Calculated properties

BaPb(BO3)2 (R-3), (01-12) surface / r²SCAN / specific surface energy 0.66 J/m^2
In2Sn (C2/m), (101) face / r²SCAN+rVV10 / specific surface energy 0.49 J/m^2
Li2Ta3N5 (C2/m) / r²SCAN / G-modulus 173.9 GPa / tensile modulus 424 GPa
strontium peroxide (SrO2) (Immm) / HSE / calculated minimum vertical gap between the valence and conduction bands 4.33 eV
In3Te2Se2 (C2/m) / G0W0 from r²SCAN / inelastic lifetime τ of 2 eV electrons in the G0W0 approximation 5.5 fs / inelastic mean free path (IMFP) of 2 eV electrons from G₀W₀ 2.3 nm / inelastic mean free path (IMFP) of 5 eV electrons from G₀W₀ 1.7 nm / quasihole lifetime at 2 eV from one-shot GW 7.3 fs / hole IMFP at 2 eV (G0W0) 3.5 nm
YbSe2 (P4/nmm) / r²SCAN / ΔE_f -1.57 eV atom⁻¹
zircon-type ScAsO4 (I41/amd), (100) surface / r²SCAN / specific surface energy 0.69 J/m^2
Mo5Mn (P4/mmm), (210) face / r²SCAN / specific surface energy 3.04 J/m^2
KNbSe2 (P6_3/mmc) / r²SCAN's bands fitted to HSE06's (with spin-orbit coupling) / electronic band gap used (HSE06 hybrid functional, spin-orbit effects included) 1.22 eV
KNdPdO3 (C2/m) / HSE (remark: 4f levels left out) / calculated minimum vertical gap between the valence and conduction bands 2.62 eV
CuMgS3 (C2/c) / r²SCAN / net spin moment 0.00 μ_B/atom
GaSiO3 (P-31m) / r²SCAN0, of the electrons alone, at long wavelengths / double refraction 0.046 / refractive index 1.758
crichtonite-type BaMn3Ti18O38 / r²SCAN+U / bulk modulus 178 GPa
LiMnAsO4 (Pnma) / Boltzmann equation in r²SCAN+U / mean relative phonon linewidth at room temperature (BTE, r2SCAN+U) 9.01 %
MgTi4N5 (C2/m) / phonons alone in r²SCAN, at 300 K / electron λ_mfp (300 K, r2SCAN) 3.0 nm
Ti2Pd2Au (Cmcm), (100) surface / GGA-PBEsol / work function 5.00 eV
AgPd3S4 (P4_2/m) / r²SCAN+rVV10 / net spin moment 0.00 μ_B/atom
LiGaSe2 (Pna21) / TASK / calculated band-gap energy 3.62 eV; vs experiment: band gap 3.66 eV (at 80 K, from the optical absorption edge, on a single crystal)
CaAg6Ge2 (P4/mmm) / G0W0 from r²SCAN / inelastic lifetime τ of 2 eV electrons in the G0W0 approximation 11.5 fs / inelastic mean free path (IMFP) of 2 eV electrons from G₀W₀ 8.2 nm / inelastic mean free path (IMFP) of 5 eV electrons from G₀W₀ 1.6 nm / quasihole lifetime at 2 eV from one-shot GW 7.3 fs / hole IMFP at 2 eV (G0W0) 4.4 nm
Ba4Sn2Bi5 (I4/mmm) / r²SCAN+rVV10 / net spin moment 0.00 μ_B/atom
LaCu3S3 (R-3) / HSE / calculated minimum vertical gap between the valence and conduction bands 2.36 eV
vanadium antimonate (VSbO4) (Pnna) / r²SCAN+rVV10 / mean atomic volume 12.3 A^3/atom
bromine nitrate (NO3Br) (P2_12_12_1) / r²SCAN+D4 / ΔE_f -0.10 eV atom⁻¹
Hg2BeTe3 (Cmc2_1), (110) face / r²SCAN+rVV10 / specific surface energy 0.30 J/m^2
NbMn2Ni9 (P4/mmm) / r²SCAN / ΔE_f -0.21 eV atom⁻¹
AlB2-type zirconium diboride / r²SCAN / mean atomic volume 10.3 A^3/atom; vs experiment: volume 10.18 Å³/atom (diffraction)
Ac2PtSe (R-3m) / r²SCAN+rVV10 / G-modulus 28 GPa / tensile modulus 73 GPa
TaSb3O8 (Pc) / HSE / calculated minimum vertical gap between the valence and conduction bands 3.86 eV
HfWSi (Pnma) / r²SCAN / mean atomic volume 16.4 A^3/atom
Rh8Zn5B4 (Cmmm) / r²SCAN / ΔE_f -0.47 eV atom⁻¹
La3Pd7Ge4 (Immm) / r²SCAN, for the best-conducting or the mean polarisation (remark: above a zero of ε1 at 2.00 eV that is too damped to count) / first plasmon energy E_p (best-conducting or mean polarisation) 12.55 eV
Ba2Sr2As2O (I4/mmm) / r²SCAN+rVV10 / r2SCAN Boltzmann-transport lattice thermal conductivity κ_l along the best-conducting direction at room temperature 1.96 W/m-K